| Crystal | Space group | Case | Method | Remark | Result | expt. |
|---|---|---|---|---|---|---|
| FePd (iron palladium) | Pm-3m | external pressure of 3 GPa | PBEsol | not the ground state | total magnetic moment per atom 1.69 μB per atom | Fe0.5Pd0.5 (alloy, Fm-3m) at ambient pressure: saturation moment per atom = 1.586 μB |
| Au3Ga3Se4Te2 | - | free-standing 2D crystal, constrained to the In3Ga3Se4Te2 lattice | PBE | doubtful | workfunction 5.41 eV | - |
| YAl2BN4 | Pm | on the lattice of ScAl2BN4 | PBE | - | ⟨d_NN⟩ 1.732 angstrom; mean bond length between the Y site and its 4 nearest neighbours 2.139 angstrom | - |
| TiSiC2 | P63mc | - | PBEsol | - | volume 11.5 A^3/atom | - |